Calculated properties

InNbPt (F-43m); DFT (r2SCAN); ρ 11.02 g cm⁻³; average nearest-neighbor distance 2.702 Å; unit-cell parameter a 6.239 Å; avg. NN distance at the In site (4 neighbors) 2.702 Å
wurtzite BP, (11-20)-plane biaxial strain: +1.5%; DFT (PBEsol); energy difference ΔE with respect to the unstrained lattice 6.521 meV per atom; average in-plane stress (σxx + σyy)/2 (tensile > 0) 6.503 GPa
AsPdY (P63mc); DFT (r2SCAN) (remark: without LO-TO splitting); highest-frequency Γ mode without LO–TO splitting 214 cm⁻¹
CaO4Sc2 (Fd-3m); PET-MAD-S 1.6 (machine-learned potential) (remark: without LO-TO splitting); highest-frequency Γ mode without LO–TO splitting 632 cm⁻¹
AgInMn2Te4 (I-42m); DFT (LDA); maximum atom-resolved spin moment 3.991 Bohr magnetons
O6ScTaZr (P42nm), (001)-plane biaxial strain: -2.4%; hybrid DFT (HSE06); theoretical smallest valence-to-conduction band gap at the same k-point 5.116 eV; average in-plane stress (σxx + σyy)/2 (tensile > 0) -9.376 GPa
AuBa2Ca (P4/mmm); DFT (r2SCAN); phonon-limited basal-plane resistivity at 300 K 32.46 uOhm cm; phonon resistivity ρph parallel to c at T = 300 K 41.20 uOhm cm; electron-phonon coupling strength λ 0.312; 300 K electron mean free path 7.008 nm
Ag2NbTa3W2 (Pmm2); vdW-DF-cx; average DOS within approximately ±0.2 eV of the Fermi level 0.876 states/eV per atom
Ag2CuS4Sn (I-4); DFT (r2SCAN); average DOS within approximately ±0.2 eV of the Fermi level 0.665 states/eV per atom
AsN2Ti3 (P63/mmc); hybrid DFT (HSE06) (remark: doubtful: it includes the strain energy of another functional's geometry); E_form -1.48 eV/atom
Ga3InP3Sb (Pm); hybrid DFT (HSE06); theoretical smallest valence-to-conduction band gap at the same k-point 0.561 eV
Al3Ir2PtTi3 (P-62m); hybrid DFT (HSE06); E_form -1.05 eV/atom
stannite-type Cu2SiTe4Zn, (100)-plane biaxial strain: +2.4%; DFT (PBEsol); softest optical mode frequency at q = 0 (negative if unstable) 54.83 cm⁻¹
AuBaSn (P63/mmc), +1.5% biaxial strain parallel to (11-20), zero out-of-plane strain; DFT (PBEsol); softest optical mode frequency at q = 0 (negative if unstable) 37.60 cm⁻¹
CSi7 (Amm2); hybrid DFT (HSE06); softest optical mode frequency at q = 0 (negative if unstable) 97.66 cm⁻¹
AsGa3InSb3 (P3m1); DFT (r2SCAN); unit-cell parameter a 4.318 Å; cell length c 14.30 Å; ρ 5.497 g cm⁻³; average nearest-neighbor distance 2.612 Å
Si (Ia-3), -1.5% strain applied along the [001] axis; MACE-MPA-0 (machine-learned potential); energy difference ΔE with respect to the unstrained lattice 1.412 meV per atom; uniaxial stress (+ tensile, − compressive) -1.609 GPa
Cd5STe2Se2 (P1); BEEF-vdW; E_form -0.55 eV/atom
KNbO3 (P4mm); hybrid DFT (HSE06); unit-cell parameter a 3.955 Å; cell length c 4.146 Å; ρ 4.610 g cm⁻³; average nearest-neighbor distance 2.076 Å [observed: a = 3.997, c = 4.064 Å (tetragonal, phase above 224 C); KNbO3 (Amm2): density = 4.59 g/cm³ (298 K)]
Zr4MgSn (I422), on the lattice of Zr4AlSn; hybrid DFT (HSE06); average DOS within approximately ±0.2 eV of the Fermi level 0.699 states/eV per atom
As3In6PSb2 (P-4m2); PET-OMat-S (machine-learned potential); GH 22.43 GPa; Young's modulus E in the Hill approximation 57.57 GPa; elastic tensor component C11 79.66 GPa; elastic tensor component C12 18.55 GPa; elastic tensor component C13 34.57 GPa; elastic tensor component C33 63.49 GPa
GaAl2BP4 (P3m1), +1% biaxial strain in the (0001) plane; hybrid DFT (HSE06); theoretical smallest valence-to-conduction band gap at the same k-point 1.477 eV
Br3CdPZn2 (Pm); r²SCAN+rVV10; theoretical smallest valence-to-conduction band gap at the same k-point 2.037 eV
stannite Cu2HgGeS4 (I-42m), -2.25% uniaxial strain along [110]; DFT (PBEsol) (remark: without LO-TO splitting); highest-frequency Γ mode without LO–TO splitting 372 cm⁻¹
S2Sc2Se2Sn (Cm); DFT (LDA); mixing energy relative to Sc2SnSe4 and Sc2SnS4 in the C2/m structure -0.198 meV per atom
NiRu (Pmmn); hybrid DFT (HSE06); theoretical bandgap 0.00 eV
NiPtY (Imma); HSE12s+SOC; V/N 16.8 Å³ per atom
Rb (Fddd); MS2; average DOS within approximately ±0.2 eV of the Fermi level 0.900 states/eV per atom; average electron speed at the Fermi level 6.388 10⁵ m/s
10H-CSi (P3m1), -1% strain applied along the [0001] axis; DFT (PBEsol) (remark: without LO-TO splitting); highest-frequency Γ mode without LO–TO splitting 957 cm⁻¹ [observed: unstrained CSi (3-layer polytype, F-43m): highest zone-centre phonon = 795 cm⁻¹ (Raman)]
ClCs5F4 (C2/m); DFT (PBEsol); theoretical smallest valence-to-conduction band gap at the same k-point 5.158 eV
w-BN (P63mc); rVV10 (remark: without LO-TO splitting); highest-frequency Γ mode without LO–TO splitting 1111 cm⁻¹ [observed: BN (hexagonal, AA' stacking, P63/mmc): highest zone-centre phonon = 1367 cm⁻¹ (infrared spectroscopy)]
MnRu3Si4Y2 (C222); DFT (PBEsol) (remark: doubtful: it relaxed to a cell whose proportions differ from the given one's by over 8%); magnetization M 0.20 μB per atom